Simulation summary

| compound | space group | case | theory | volume [Å³/atom] | observed |
|---|---|---|---|---|---|
| ScTlS₂ | P6₃/mmc, No. 194 | +2% equibiaxial strain in (101̄0) | PBEsol | 23 | - |
| WMo₇N₈ | P3m1, No. 156 | -4.5% equibiaxial strain in (0001) | PBE | 10 | - |
| L12 LaSn₃ | Pm3̄m, No. 221 | uniaxial strain ε = +2.25% along [001] | PBE | 28 | unstrained LaSn3 (Pm-3m): volume = 27.17 Å³/atom (diffraction) |
| zinc-blende SnC | F-43m | - | r2SCAN | 16 | - |
| SiSn | P3̄m1, No. 164 | - | PBEsol | 26 | - |
| ZnPtF₆ | R3̄, No. 148 | uniaxial strain ε = +1% along [112̄0] | PET-OMat-S (machine-learned potential) | 13 | unstrained ZnPtF6 (R-3): volume = 12.37 Å³/atom (diffraction) |
| Ni₂HgSn | P3̄m1, No. 164 | - | PET-OMat-S (machine-learned potential) | 18 | - |
| HfZr₃Se₈ | I4̄2m, No. 121 | - | SevenNet-0+D3(BJ) (machine-learned potential) | 23 | - |
| Pt₃CdO₆ | Cmmm, No. 65 | - | r2SCAN | 12 | - |
| Li₂Pt | P6₃/mmc, No. 194 | - | MACE-MPA-0 (machine-learned potential) | 14 | Li2Pt (P6/mmm): volume = 13.52 Å³/atom (diffraction) |
| ZrTiS₄ | P4̄m2, No. 115 | 12 GPa | LDA | 17 | - |
| In₃PSb₂ | I4/mmm, No. 139 | 1 GPa | PBE | 26 | - |
| Cu₂FeSSe₂ | P3m1, No. 156 | - | PET-OMat-S (machine-learned potential) | 19 | - |
| Y₂AuCuSb₄ | P4̄m2, No. 115 | +1% equibiaxial strain in (001) | PBEsol | 23 | - |
| TiZr₂O₆ | Immm, No. 71 | 3 GPa | PBE | 10 | - |
| EuIn₂Al₂ | Imm2, No. 44 | - | PBEsol | 24 | - |
| SnSe | P63/mmc | - | PBEsol | 27 | SnSe (Fm-3m): volume = 27.27 Å³/atom (diffraction) |
| Fe₆GaSn | P6̄m2, No. 187 | 7.5 GPa | PBE | 13 | - |
| Si₂SeCTe₅ | P3m1, No. 156 | - | r²SCAN+rVV10 | 25 | - |
| MoPb₂ | P6₄22, No. 181 | uniaxial strain ε = -0.75% along [11̄00] | MACE-MPA-0 (machine-learned potential) | 22 | - |
| HfSnPtSe6 | P3m1 | +1% uniaxial strain along [1-100] | SevenNet-0+D3(BJ) (machine-learned potential) | 24 | - |
| δ′-Ti2N | I41/amd | - | PBEsol | 12 | volume = 12.58 Å³/atom (diffraction) |
| Sc₂InN₃ | Immm, No. 71 | - | LDA | 11 | - |
| rock-salt CaO | - | - | PBE | 14 | volume = 13.95 Å³/atom (298 K, diffraction) |